Computed values

Compound & Space group & System & Method & Cell volume per atom [Å3/atom] & lab value \\
\hline
AgGa3 & P4/mmm & - & DFT-PBEsol & 17.3 & - \\
Al$_{2}$In$_{2}$N$_{3}$As & Cmm2, no. 35 & at 1.5 GPa & DFT-r2SCAN & 15.2 & - \\
AlB$_{2}$ & P6/mmm, no. 191 & - & PET-MAD-S 1.6 (machine-learned potential) & 8.4 & - \\
CSi$_{4}$ & C2/m, no. 12 & - & DFT-PBEsol & 15.5 & - \\
Ni$_{4}$Co & Immm, no. 71 & - & MEAM (force field) & 11.0 & - \\
TiS & P$\bar{6}$2m, no. 189 & - & SCAN & 16.8 & TiS (R-3m): volume = 14.86 Å³/atom (diffraction) \\
WTa$_{2}$N$_{3}$ & R32, no. 155 & - & DFT-PBEsol & 10.4 & - \\
rock-salt CdS & Fm-3m & +1% uniaxial strain along [111] & DFT-r2SCAN & 20.4 & unstrained CdS (F-43m): volume = 24.81 Å³/atom (diffraction) \\